orthorhombic Ir1 O1 Y3(132) surface [Cmcm]
functional: r2SCAN
electron work function: 3.0 eV

rhombohedral Co17 Y2(10-11) surface [R-3m]
functional: r2SCAN
electron work function: 3.8 eV

rhombohedral Cu6 Ge1(11-20) surface [R-3]
functional: r2SCAN
electron work function: 4.4 eV

HfNiSi [Pnma], (101) surface, no spin
functional: r2SCAN
electron work function: 3.8 eV

monoclinic Co1 Ge1 Sc2 Si1(20-1) surface [C2/m]
functional: r2SCAN
electron work function: 3.2 eV

monoclinic Ca2 Fe7 O11(101) surface [C2/m]
functional: r2SCAN+rVV10
electron work function: 4.6 eV

orthorhombic Ce1 Cu1 Ge2(111) surface [Cmcm]
functional: r2SCAN
electron work function: 3.5 eV

tetragonal Ir1 Ni2 V1(221) surface [P4/mmm]
functional: r2SCAN
electron work function: 4.9 eV

SrBi2 [P21/m], (011) surface
functional: r2SCAN
electron work function: 4.0 eV

trigonal Mo4 Nb3 Ti2(01-11) surface [P-3m1]
functional: r2SCAN
electron work function: 3.5 eV

hexagonal ordered Cs0.25K0.75(11-20) surface [P63/mmc]
functional: r2SCAN+rVV10
electron work function: 2.1 eV

CaAg2Al3 [P6/mmm], (11-21) surface
functional: r2SCAN
electron work function: 4.1 eV

tetragonal Ta11 V4(110) surface [P42/mnm]
functional: r2SCAN
electron work function: 4.1 eV

Sc3AlC4 [Immm], (100) surface
functional: r2SCAN
electron work function: 3.7 eV

W3CoB3 [Cmcm], (130) surface, no spin
functional: r2SCAN
electron work function: 4.9 eV

Nb2In [I4/mmm], (105) surface
functional: r2SCAN
electron work function: 4.1 eV

tetragonal Cd1 Cu15 Ga4(115) surface [P4/mmm]
functional: PBEsol
electron work function: 4.8 eV

cubic Pd3 S4 Sm1(111) surface [Pm-3n]
functional: r2SCAN
electron work function: 4.6 eV

damiaoite (PtIn2), (211) surface
functional: r2SCAN+rVV10
electron work function: 4.3 eV

orthorhombic B2 Mo2 Os1(221) surface [Pnnm]
functional: r2SCAN
electron work function: 4.9 eV

GdCd2Sn [P4/mmm], (111) surface
functional: r2SCAN
electron work function: 3.8 eV

orthorhombic Ge6 Ni4 Sc5(013) surface [Immm], no spin
functional: r2SCAN+rVV10
electron work function: 3.8 eV

monoclinic SrIrO3(130) surface
functional: r2SCAN
electron work function: 4.5 eV
observed: SrIrO3 (orthorhombic perovskite, Pnma): work function 5.3 eV (film, XPS secondary electron cut-off)

PdSbSe [P213], (100) surface
functional: r2SCAN
electron work function: 4.9 eV

orthorhombic Al1 Hf3 N1(010) surface [Cmcm]
functional: r2SCAN+rVV10
electron work function: 4.8 eV

orthorhombic Al1 Mn5 Ti6(100) surface [Immm]
functional: r2SCAN
electron work function: 4.2 eV

cubic Co1 Rh1 V6(110) surface [Pm-3]
functional: r2SCAN
electron work function: 4.2 eV

MoSi2-type Zr2Pd [I4/mmm], (103) surface
functional: r2SCAN+rVV10
electron work function: 3.9 eV

hexagonal C1 Hf2 Si1(10-10) surface [P63/mmc]
functional: r2SCAN
electron work function: 3.9 eV

orthorhombic Cu4 Sm3 Sn4(114) surface [Immm]
functional: r2SCAN
electron work function: 3.9 eV

tetragonal Cu4 Sn2 Sr1(100) surface [I4/mcm]
functional: PBEsol
electron work function: 3.0 eV

orthorhombic N3 Ti1 Zr2(103) surface [Immm]
functional: PBEsol
electron work function: 2.5 eV